Calculations on YGaO3 in R32 (R32 order with 71% unlike pairs) with DFT-r2SCAN yield a calculated band gap of 3.89 eV.

Calculations on CsGeBrI2 in Cm with DFT-PBE yield a calculated band gap of 1.30 eV.

Calculations on In3AuSn in Cm with DFT (LDA) yield a calculated band gap of 0.00 eV.

With DFT-PBEsol, we obtain for Ni2AuSn in Cmcm (+1.2% biaxial strain in the (001) plane) a calculated band gap of 0.00 eV.

With HSE06@PBE, we obtain for CdBe4STe4 in Imm2 a calculated band gap of 2.85 eV.

Calculations on Zn2SSe in P3m1 (+3% biaxial strain in the (0001) plane) with SCAN yield a calculated band gap of 1.78 eV.

Calculations on manganese phosphorus trisulfide in C2/m with rev-vdW-DF2 yield a calculated band gap of 0.93 eV. When it is measured, the band gap is 2.94 eV (layered MPS3 structure, 5 K, optical).

With HSE06@PBE, we obtain for zirconium oxysulfide in F-43m a calculated band gap of 2.68 eV.